Computed values

Within PBEsol, the sodium silver gold fluoride Na3Ag2AuF6 (No. 12) (biaxial ε_∥ = -1.6%, (001) plane) is found to have a calculated band gap of 1.92 eV.
ZnAl2GeN4 (Pm) (on the lattice of ZnAl2SnN4) was studied in r2SCAN, where its calculated band gap equals 1.52 eV.
Within PBEsol, Li4AgCl5 (R3m) is found to have a calculated band gap of 2.66 eV.
Within LDA+U, monoclinic zinc tungstate is found to have a calculated band gap of 2.89 eV.
AgCuHgSnTe4 (I-4) (at 8 GPa) was studied in r2SCAN (remark: doubtful: the gap is so narrow that the bands may be crossed or inverted), where its calculated band gap equals 0.03 eV.
the francium potassium titanium chloride FrKTiCl6 (No. 216) was studied in DD-r²SCANH, where its calculated band gap equals 5.22 eV.
gallium(III) telluride (No. 109) (biaxial ε_∥ = +1.5%, (001) plane) was studied in HISS, where its calculated band gap equals 1.98 eV. Experimentally, unstrained Ga2Te3 (F-43m) has a band gap of 1.08 eV (optical absorption edge).
AgGaSeTe (Cc) was studied in HSEsol, where its calculated band gap equals 1.13 eV.
Within r²SCAN+rVV10+SOC, the niobium boride Nb3B4 (No. 71) is found to have a calculated band gap of 0.00 eV. When it is measured, the band gap is 0 eV (metallic, no gap).
Within HISS, In3B2NAs4 (No. 160) is found to have a calculated band gap of 0.00 eV.
Within r2SCAN, lead diselenide (No. 140) (remark: doubtful: the gap is so narrow that the bands may be crossed or inverted) is found to have a calculated band gap of 0.05 eV.
TiSSe (No. 164) was studied in r2SCAN, where its calculated band gap equals 0.00 eV.
AlHfZn4 (P6/mmm) was studied in rMS-RPBEl, where its calculated band gap equals 0.00 eV.
Ga7NP6 (No. 119) was studied in LDA, where its calculated band gap equals 0.77 eV.
the actinium potassium selenide AcKSe2 (No. 166) (biaxial ε_∥ = -2%, (0001) plane) was studied in RS-DDH, where its calculated band gap equals 3.73 eV.
Within DD-RSH-CAM, Hf2Lu2O5Se2 (No. 139) is found to have a calculated band gap of 3.74 eV.
GaInZnTeS3 (No. 1) was studied in GW (G0W0@r²SCAN), where its calculated band gap equals 2.50 eV.
cupric oxide (No. 154) was studied in HSE06+D3(BJ), where its calculated band gap equals 0.00 eV.
RhClI2 (No. 12) was studied in HSE06+D3, where its calculated band gap equals 2.01 eV.
Ta3Mo2 (I4/mmm) was studied in HISS, where its calculated band gap equals 0.00 eV.
In3Ga3As4Bi2 (No. 156) was studied in HSE06 (remark: doubtful), where its calculated band gap equals 0.31 eV.
the scandium gallium nitride ScGaN2 (No. 10) (biaxial ε_∥ = +2.4%, (100) plane) was studied in HSE06, where its calculated band gap equals 2.34 eV.
SiS2 (Fdd2) was studied in GAM, where its calculated band gap equals 3.20 eV.
CaAgBi (F-43m) was studied in r²SCAN+D3(BJ), where its calculated band gap equals 0.00 eV.